DFT results

Task: estimate the DFT-HSE06 result for RuO2 (P42/mnm) (+3% biaxial strain in the (110) plane, other dimensions held).
Answer: DOS within ~0.2 eV of EF 0.197 states/eV per atom

Q: What does DFT-r2SCAN give for NbTi2B2 (P4/mbm)?
A: The DOS within ~0.2 eV of EF is 0.776 states/eV per atom.

Task: estimate the mBEEF result for InPd3 (Pm-3m).
Answer: DOS within ~0.2 eV of EF 0.783 states/eV per atom and ⟨vF⟩ 3.690 10⁵ m/s

Q: What does WC give for Hf4SiP (I422)?
A: The DOS within ~0.2 eV of EF is 0.339 states/eV per atom.

Q: What does DFT (LDA) give for MoTi2Zn (P4/mmm)?
A: The DOS within ~0.2 eV of EF is 0.932 states/eV per atom and the ⟨vF⟩ is 3.332 10⁵ m/s.

Q: What does DFT-PBEsol give for SrNiP (P-6m2) (on the lattice of SrPtP)?
A: The DOS within ~0.2 eV of EF is 0.768 states/eV per atom and the ⟨vF⟩ is 3.696 10⁵ m/s.

Task: estimate the DFT-PBEsol result for LaFeSb2 (P4/nmm) (remark: not the ground state; doubtful).
Answer: DOS within ~0.2 eV of EF 0.736 states/eV per atom

Q: What does DFT-HSE06 give for Ni5Au (P4/mmm) (remark: doubtful: the run may have ended in a false, metastable or unconverged electronic or spin state)?
A: The DOS within ~0.2 eV of EF is 0.358 states/eV per atom and the degree of spin polarisation around EF is -40.35 %.

Q: What does SCAN+rVV10 give for AlZn2Ba2 (Immm)?
A: The DOS within ~0.2 eV of EF is 0.633 states/eV per atom.

Task: estimate the DFT-PBEsol result for Pt2NiRu5 (I4/mmm).
Answer: DOS within ~0.2 eV of EF 1.275 states/eV per atom, polycrystalline shear modulus in the Voigt-Reuss-Hill approximation 166.5 GPa, Hill Young's modulus EH 424.6 GPa, elastic constant C11 489.5 GPa, elastic constant C12 229.6 GPa and elastic constant C13 234.9 GPa

Task: estimate the MS-PBEl result for Mn3Si (Pm-3m) (using the Mn3Ge cell parameters).
Answer: DOS within ~0.2 eV of EF 0.860 states/eV per atom, ⟨vF⟩ 1.564 10⁵ m/s, degree of spin polarisation around EF -75.27 % and largest single-site spin moment (m_max) 2.323 Bohr magnetons
Measurements on unstrained Mn3Si (Fm-3m) find an ordered moment of 0.19 μB (single crystal, for Mn, single-crystal neutron diffraction).

Q: What does WC give for MoVSi2 (Pmm2)?
A: The DOS within ~0.2 eV of EF is 0.663 states/eV per atom and the ⟨vF⟩ is 3.797 10⁵ m/s.

Task: estimate the rSCAN result for Sc3GeSe2 (Immm) (uniaxially strained by +3% along [100]).
Answer: DOS within ~0.2 eV of EF 0.338 states/eV per atom, energy relative to the unstrained structure 6.728 meV per atom and applied uniaxial stress (σ > 0 for tension) 3.538 GPa

Task: estimate the TM result for ordered Ga1.5Al0.5NAs (Fmm2).
Answer: DOS within ~0.2 eV of EF 0.150 states/eV per atom

Task: estimate the DFT-r2SCAN result for MoGe2C3 (P3m1) (using the MoSi2C3 cell parameters).
Answer: DOS within ~0.2 eV of EF 0.176 states/eV per atom

Q: What does DFT-PBEsol give for CaPtN (P42/mmc)?
A: The DOS within ~0.2 eV of EF is 0.289 states/eV per atom, the polycrystalline shear modulus in the Voigt-Reuss-Hill approximation is 52.50 GPa, the Hill Young's modulus EH is 137.2 GPa, the elastic constant C11 is 362.0 GPa, the elastic constant C12 is 98.21 GPa and the elastic constant C13 is 49.47 GPa.

Task: estimate the DFT (LDA) result for Rh4Ti (I4/mmm) (using the CrRh4 cell parameters).
Answer: DOS within ~0.2 eV of EF 1.106 states/eV per atom

Task: estimate the r2SCAN+rVV10 result for Hf3TiP4 (P3m1).
Answer: DOS within ~0.2 eV of EF 0.283 states/eV per atom

Task: estimate the AM05 result for CoNi3Ag2 (P2/m) (on the lattice of CoNi3Cu2).
Answer: DOS within ~0.2 eV of EF 1.047 states/eV per atom, degree of spin polarisation around EF -66.28 % and largest single-site spin moment (m_max) 1.554 Bohr magnetons

Q: What does DFT-HSE06 give for Y3AgGa2 (P4/mmm)?
A: The DOS within ~0.2 eV of EF is 0.463 states/eV per atom.

Task: estimate the WC result for MoNi2P2 (P-3m1) (remark: doubtful: the average over energy may be far from the value at the Fermi level itself, and can even change the other way).
Answer: DOS within ~0.2 eV of EF 0.350 states/eV per atom

Q: What does HISS give for Rh (I4/mmm)?
A: The DOS within ~0.2 eV of EF is 0.712 states/eV per atom and the ⟨vF⟩ is 10.29 10⁵ m/s.

Task: estimate the r2SCAN-L result for TaAlC2 (P4/mmm) (on the lattice of HfAlC2).
Answer: DOS within ~0.2 eV of EF 0.237 states/eV per atom and ⟨vF⟩ 4.788 10⁵ m/s

Task: estimate the r2SCAN+SOC result for Pd7Ga (Fm-3m) (on the lattice of Pd7Sn).
Answer: DOS within ~0.2 eV of EF 1.335 states/eV per atom